## defect chalcopyrite zinc thiogallate
HSE06+D3 results
unit-cell edge length a: 5.246 angstrom
c: 10.263 angstrom
expt.: a = 5.274, c = 10.44 Å (defect chalcopyrite, 298 K, structure uncertain)

## rutile nickel fluoride [#136]
HSEsol results
isotropic modulus of rigidity: 48.0 GPa
effective isotropic Young modulus Y: 128 GPa
aggregate Poisson's ratio: 0.337
single-crystal elastic constant C11: 157 GPa
single-crystal elastic constant C12: 120 GPa
single-crystal elastic constant C13: 101 GPa
expt.: shear modulus = 45.2 GPa (single crystal, Voigt-Reuss-Hill average of measured single-crystal constants), Poisson's ratio = 0.331 (rutile, 300 K, Hill average from single-crystal elastic constants, ultrasonic pulse), C11 = 145 GPa (300 K, ultrasonic pulse superposition), C12 = 110.4 GPa (300 K, ultrasonic pulse superposition), C13 = 90.9 GPa (300 K, ultrasonic pulse superposition)

## potassium lead chloride (KPb$_{2}$Cl$_{5}$) [#14], on the r2SCAN+rVV10 structure
PBEsol-1/2 results
remark: it relaxed far from the starting structure
computed smallest valence-to-conduction band separation at the same k-point: 5.32 eV
expt.: band gap = 4.79 eV (monoclinic)

## NaCl-type cesium hydride
optB86b-vdW results
unit-cell edge length a: 6.287 angstrom
expt.: a = 6.38 Å (NaCl type (B1))

## InSb$_{2}$Se$_{4}$Br [#12]
r2SCAN+D3 results
unit-cell edge length a: 20.915 angstrom
length of lattice vector b: 4.003 angstrom
c: 12.062 angstrom
β: 118.57 °
expt.: a = 20.772, b = 4.002, c = 11.939 Å (293 K, X-ray diffraction, on the paper's own axes)

## tetragonal Heusler SnFeRh$_{2}$
vdW-DF3-opt2 results
spin moment per Rh atom: 0.38 μ_B
spin moment per Fe atom: 3.09 μ_B

## rhombohedral germanium telluride
DFT (PBEsol) results
unit-cell edge length a: 4.162 angstrom
c: 10.475 angstrom
expt.: a = 4.164, c = 10.69 Å (rhombohedral, 298 K, hexagonal axes)

## In$_{2}$Ag$_{2}$GeSe$_{6}$ [#9]
HSEsol results
unit-cell edge length a: 12.717 angstrom
length of lattice vector b: 7.501 angstrom
c: 12.651 angstrom
β: 109.49 °
expt.: a = 12.692, b = 7.492, c = 12.644 Å (on the paper's own axes)

## VCl3 [R-3]
r2SCANh results
computed smallest valence-to-conduction band separation at the same k-point: 2.21 eV
expt.: VCl3 (R-3): band gap = 2.08 eV (film, 1 layer, 4.3 K, scanning tunnelling spectroscopy)

## FeCaSi$_{2}$O$_{6}$ [#15]
vdW-DF-cx results
computed E$_{g}$: 0.6 eV

## monoclinic ZrO2 [P21/c]
r2SCAN+rVV10 results
bulk modulus K: 170 GPa
expt.: bulk modulus = 210 GPa (ZrO2 type, 7-coordinated)

## FeGeO$_{6}$H$_{6}$ [#1]
DFT (PBEsol) results
spin moment per Fe atom: 3.39 μ_B

## 3C-aluminum nitride
PBE0 results
V/N: 10 Å^3/atom
expt.: AlN (P63mc): volume = 10.43 Å³/atom (diffraction)

## rock-salt CaTe [Fm-3m]
OFR2 results
unit-cell edge length a: 6.307 angstrom
expt.: a = 6.34 Å (rock-salt, 298 K)

## Pd [Fm-3m]
AM05 results
single-crystal elastic constant C33: 246 GPa
single-crystal elastic constant C44: 75.7 GPa
single-crystal elastic constant C66: 75.7 GPa
expt.: C44 = 71.7 GPa (single crystal)

## antigorite m = 17 (Mg$_{48}$Si$_{34}$O$_{147}$H$_{62}$)
BLYP results
computed E$_{g}$: 4.4 eV

## rocksalt lanthanum antimonide
B3LYP results
V/N: 37 Å^3/atom
expt.: volume = 34.35 Å³/atom (diffraction)

## BGO (bismuth germanate)
rev-vdW-DF2 results
bulk modulus K: 57 GPa

## iron aluminate (FeAl$_{2}$O$_{4}$) [#227]
RPBE results
spin moment per Fe atom: 3.20 μ_B

## Na$_{2}$Be$_{4}$B$_{4}$O$_{11}$ [#1]
DFT-LDA results
formation energy per atom: -2.8 eV per atom

## rock-salt EuSe [Fm-3m]
PBE0 results
net magnetic moment μ: 3.5 μ_B/atom
expt.: saturation moment per atom = 3.35 μB (NaCl type, 0 K, ferromagnetic state in applied field)

## shandite-type Sn$_{2}$Co$_{3}$S$_{2}$
PBE+U results
unit-cell edge length a: 5.512 angstrom
c: 13.487 angstrom
expt.: a = 5.376, c = 13.155 Å (rhombohedral shandite, hexagonal setting, powder XRD)

## Ti$_{2}$CS MAX phase
r2SCAN meta-GGA results
formation energy per atom: -1.4 eV per atom

## pyrochlore ytterbium titanate
PBE0 results
spin moment per Yb atom: 0.97 μ_B
expt.: ordered moment = 0.95 μB (for Yb, at 0.06 K, by neutron diffraction, on a powder)